With DFT-PBEsol, we obtain for ZnMgO2 (P4/mmm) (+1.5% uniaxial strain along [110]) a calculated VBM–CBM gap of 1.45 eV. In the lab, Mg0.5Zn0.5O (alloy) shows a band gap of 4.5 eV (film).
Calculations on MgPt3 (Fmmm) with EAM (force field) yield a mean atomic volume of 15.6 Å³ per atom. In experiments on MgPt3 (P4/mmm), the volume is 14.00 Å³/atom (diffraction).
Calculations on FeCo2MnN (P4/mmm) with DFT-HSE06 yield a magnetization M of 1.99 μB per atom.
With DFT-PBEsol, we obtain for Ni2PdPtSi2 (P4mm) a lowest Γ-point phonon frequency excluding acoustic modes (imaginary reported as negative) of 107.0 cm-1, a phonon resistivity ρph perpendicular to c at T = 300 K of 10.37 μΩ-cm, a c-axis resistivity due to electron-phonon scattering at 300 K of 13.18 μΩ-cm, a λe-ph of 0.121 and an electronic mean free path ℓ at 300 K of 25.64 nm.